DFT results

Within rev-vdW-DF2, monoclinic C13H10N4O5 [C2, #5] (+3% biaxial strain in the (010) plane) is found to have a calculated VBM–CBM gap of 1.95 eV.

Within LDA, tetragonal CuSnSb2 [I-42d, #122] is found to have a calculated VBM–CBM gap of 0.00 eV.

trigonal Ti3Mo3C4 [P3m1, #156] was studied in HSE06, where its calculated VBM–CBM gap equals 0.00 eV.

monoclinic ZrPtSSe3 [Pm, #6] was studied in HSE06+D3, where its calculated VBM–CBM gap equals 0.93 eV.

Within LAK, tetragonal In2Al4P3Sb3 [P-4m2, #115] is found to have a calculated VBM–CBM gap of 1.07 eV.

Within r2SCAN+rVV10, rhombohedral ordered In0.25Ga0.75N [R3m, #160] is found to have a calculated VBM–CBM gap of 0.88 eV. In experiments on In0.25Ga0.75N (alloy, P63mc), the band gap is 2.55 eV (film, 105 nm, 295 K, optical transmission).

monoclinic Mg2Cd2S2TeSe [Pm, #6] was studied in HSE06, where its calculated VBM–CBM gap equals 2.15 eV.

Within HSE06, cubic Sc4SnTe3 [Pm-3m, #221] is found to have a calculated VBM–CBM gap of 0.00 eV.